DFT results

Compound & Symmetry & System & Method & Remark & Result & experimental value \\
\hline
MnCrS4 & P-6m2 & 1 + 1 superlattice & HLE17 & - & density of states N(E) averaged over approximately E$_{F}$ ± 0.4 eV 0.410 states/eV per atom; degree of spin polarisation around E$_{F}$ 65.63 %; largest atomic spin magnetic moment 3.348 μB & - \\
tetragonal SnMg$_{2}$SrGe & P4/mmm & SL with (m, n) = (2, 2) & PBEsol & - & atomic volume 25.2 Å³/atom & - \\
tetragonal ordered CaPd$_{2}$Sn$_{0.5}$Ge$_{0.5}$Si & P4mm & SL with (m, n) = (1, 1) & HSE06 & - & calculated E$_{gap}$ 0.00 eV & - \\
monoclinic NiCoPdPt$_{3}$Si$_{6}$ & Pm & - & HSE06 & - & density of states N(E) averaged over approximately E$_{F}$ ± 0.4 eV 0.113 states/eV per atom & - \\
hexagonal PbSn$_{2}$GaIr$_{4}$ & P$\bar{6}$m2 & SL with (m, n) = (1, 1) & PBEsol & - & ΔE$_{f}$ -0.06 eV atom⁻¹ & - \\
CoCu2Al2 & Imm2 & - & r2SCAN & - & atomic volume 12.3 Å³/atom & - \\
rhombohedral Sc$_{2}$AsS & R$\bar{3}$m & - & vdW-DF2 & - & calculated E$_{gap}$ 0.00 eV & - \\
rhombohedral AuPd$_{2}$W & R$\bar{3}$m & - & r2SCAN+D3(BJ)-ATM & doubtful: it includes the strain energy of another functional's geometry & ΔE$_{f}$ 0.00 eV atom⁻¹ & - \\
tetragonal Cu$_{3}$NiPd$_{4}$ & P4/mmm & - & LDA & - & density of states N(E) averaged over approximately E$_{F}$ ± 0.4 eV 1.049 states/eV per atom; degree of spin polarisation around E$_{F}$ -27.33 %; largest atomic spin magnetic moment 0.765 μB; MAE (positive for easy axis) -0.022 meV/atom; MCA energy density (+ easy axis, − easy plane) -0.276 MJ/m³; orbital magnetic moment μ$_{L}$ of the most magnetic species 0.088 μB & - \\
orthorhombic ZnNi$_{2}$Fe$_{2}$Ta & Imm2 & SL with (m, n) = (1, 1) & PBEsol+DMFT & - & maximum long-time d-shell magnetic moment in the paramagnetic phase 0.823 μB; max. d-shell μ$_{inst}$ 1.924 μB; effective mass enhancement 1.826 & - \\
Sb$_{2}$SSe$_{2}$ & - & sheet & rev-vdW-DF2 & - & electron affinity (EA) 5.05 eV & - \\
PrFeSi2 & Cmcm & - & PBEsol & - & cell parameter a 4.007 Å; unit-cell parameter b 16.39 Å; c lattice constant 3.992 Å; D$_{calc}$ 6.409 g/cc; average nearest-neighbor distance 2.472 Å; average distance from Si to its 3 nearest neighbors 2.313 Å & a = 4.103, b = 17.04, c = 4.016 Å (diffraction, on the paper's own axes) \\
orthorhombic ordered LaAuAl$_{0.5}$In$_{0.5}$Ga$_{2}$ & Pmm2 & SL with (m, n) = (1, 1) & SCAN+rVV10 & doubtful: it includes the strain energy of another functional's geometry & ΔE$_{f}$ -0.83 eV atom⁻¹ & - \\
hexagonal Ga$_{2}$Gd & P6/mmm & - & r2SCAN+SOC & - & density of states N(E) averaged over approximately E$_{F}$ ± 0.4 eV 0.397 states/eV per atom; largest atomic spin magnetic moment 6.842 μB; largest magnitude of the atomic orbital moment μ$_{L}$ 0.017 μB & - \\
trigonal CuYMgAs$_{2}$ & P3m1 & - & mBJ & - & effective mass of electrons 0.56 m0 & - \\
1T-ZrTe2 & P-3m1 & - & LDA & doubtful: it includes the strain energy of another functional's geometry & ΔE$_{f}$ -0.87 eV atom⁻¹ & formation enthalpy = -294.1 kJ/mol, or -1.016 eV/atom (powder, 298.15 K, fluorine combustion calorimetry) \\
orthorhombic ZnPt$_{2}$Ca$_{2}$ & Immm & - & LDA & doubtful: it includes the strain energy of another functional's geometry & ΔE$_{f}$ -0.88 eV atom⁻¹ & - \\
Al2SeS & Cmmm & 3 + 3 superlattice & PBEsol & - & atomic volume 18.5 Å³/atom & - \\
hexagonal IrFe$_{3}$ & P6$_{3}$/mmc & - & PBEsol & - & atomic volume 10.9 Å³/atom & - \\
tetragonal digallium tritelluride & I4$_{1}$md & - & HSE06 & - & atomic volume 36.3 Å³/atom & - \\
Au2In2Bi & P-3m1 & - & r2SCAN & - & atomic volume 25.2 Å³/atom & - \\
trigonal sodium titanium disulfide & P$\bar{3}$m1 & - & PBEsol+DMFT & - & calculated E$_{gap}$ 0.00 eV & - \\
orthorhombic Pb$_{2}$AgCuNi$_{4}$ & Pmm2 & SL with (m, n) = (1, 1) & MACE-MPA-0 (machine-learned potential) & - & VRH shear modulus G 28.90 GPa; Young's modulus E in the Hill approximation 79.27 GPa; highest zone-center phonon frequency of the computed cell 179.9 1/cm; Poisson's ratio from the Hill-averaged bulk and shear moduli 0.371; polycrystalline longitudinal elastic wave velocity v$_{l}$ 3.530 km s⁻¹; polycrystalline transverse sound velocity 1.597 km s⁻¹ & - \\
monoclinic CuPdSe$_{4}$ & P2/m & - & HSEsol & - & atomic volume 20.4 Å³/atom & - \\
CaCoAuGe2 & I-4m2 & - & r2SCAN & - & density of states N(E) averaged over approximately E$_{F}$ ± 0.4 eV 0.415 states/eV per atom; degree of spin polarisation around E$_{F}$ -14.04 %; largest atomic spin magnetic moment 1.651 μB & - \\
tetragonal Cd$_{2}$K$_{2}$TlRbO$_{4}$ & P4mm & SL with (m, n) = (2, 2) & HSE06 & - & calculated E$_{gap}$ 1.18 eV & - \\
Ni2SnTe2 & - & sheet, two layers, turned 180°, Te over Te & LDA & - & calculated E$_{gap}$ 0.00 eV & - \\
orthorhombic ordered ZnS$_{0.5}$Te$_{0.25}$Se$_{0.25}$ & P222$_{1}$ & SL with (m, n) = (2, 2) & Stillinger-Weber (force field) & - & atomic volume 22.8 Å³/atom & - \\
Ge2STe & Pm & - & r2SCAN+rVV10 & - & strong-absorption onset (α = 10 μm⁻¹) 0.932 eV; reflectance R at λ = 589 nm 43.53 %; 589 nm extinction coefficient 1.306; optical constant n at 193 nm 1.145; 193 nm extinction coefficient 2.287 & - \\
ZnPbSeTe & - & sheet & HISS & doubtful & electron affinity (EA) 4.30 eV & - \\
rhombohedral WZrSe$_{4}$ & R3m & SL with (m, n) = (2, 2) & rVV10 & - & C33 49.45 GPa; C44 9.59 GPa; Poisson's ratio from the Hill-averaged bulk and shear moduli 0.290 & - \\
Ag2SiSSe2 & Cmc21 & - & LAK & doubtful: it includes the strain energy of another functional's geometry & ΔE$_{f}$ -0.39 eV atom⁻¹ & - \\